Calculated properties

(0 1 0)-oriented β-ruthenium tetraphosphide surface, 13.2 Å thin film | r2SCAN (remark: doubtful: it includes the strain energy of another functional's geometry) | surface energy 1.8 J/m2
AlB2-type yttrium diboride | r2SCAN | lattice constant a 3.300 Å | lattice constant c 3.864 Å | density 5.037 g/cm³ | mean distance to the nearest neighbour 2.175 Å | shortest distance between two atoms 1.905 Å [experimental value: a = 3.304, c = 3.846 Å (diffraction), density 5.05 g/cm³ (AlB2 type, calculated from the unit cell)]
(0 0 1)-oriented Hf2Ag surface (I4/mmm), 17.7 Å thin film | PBEsol | surface energy 3.0 J/m2
BTaO4 (I41/amd), (110) surface, 8.8 Å film | PBEsol | surface energy 1.7 J/m2
Na3ZrF8 (Cmcm), neutral V_F (next to 1 Na and 1 Zr), relative to the pure elements, supercell of 24 atoms | SevenNet-l3i5 (machine-learned potential) | formation energy 1.6 eV
orthorhombic chromium vanadate (Cmcm) | SevenNet-0 (machine-learned potential) | volume 12 Å³/atom [experimental value: volume 11.38 Å³/atom (diffraction)]
CdI2-type nickel dioxide | LDA | calculated widest gap near the Fermi level 0.669 eV | calculated gap between filled and empty levels 0.669 eV
AuAgTe4 (P2/c), neutral Ag_Au, 24-atom host supercell | r2SCAN | mean outward shift of the defect site's first shell of neighbours 0.039 Å | largest shift of a host atom 0.041 Å
(1 1 0)-oriented zincblende SiGe surface, 21.5 Å slab, dangling bonds saturated with H | LDA | ionization potential 4.2 eV
TiTaAl4 (P2/m), (100) surface, 12.1 Å film | PBE | work function 4.1 eV
YAlO3 (yttrium orthoaluminate) (R32), neutral H_i, 40-atom host supercell | HSE06@PBE | calculated widest gap near the Fermi level 4.675 eV | calculated gap between filled and empty levels 1.120 eV | net spin moment of the cell 1 μB | largest spin moment on one atom 0.157 μB
(0 1 0)-oriented AlBN2 surface (Pmc2_1), 10.1 Å thin film | HSE06 | calculated smallest direct gap 3.379 eV
(1 1 0)-oriented ZrTiN2 surface (P4/mmm), 8.8 Å thin film | LDA (VWN) | density of states within about 0.2 eV of the Fermi level 0.463 states/eV per atom
ScPdSb (Imm2), Au substituting for Pd, under +0.75% of biaxial strain in the (110) plane (on the ordered crystal's own axes), 1 in 8 | PBEsol (remark: doubtful) | net spin moment of the cell 0.197 μB | largest spin moment on one atom 0.010 μB
ZrTiSe4 (P2/m), ultrathin sheet, 2L | PBE+D3(BJ) | cleavage energy 0.5 J/m2
Ga3Al5Sb7As (P1) | PET-OMat-S+D3(BJ) (machine-learned potential) | bulk modulus 54 GPa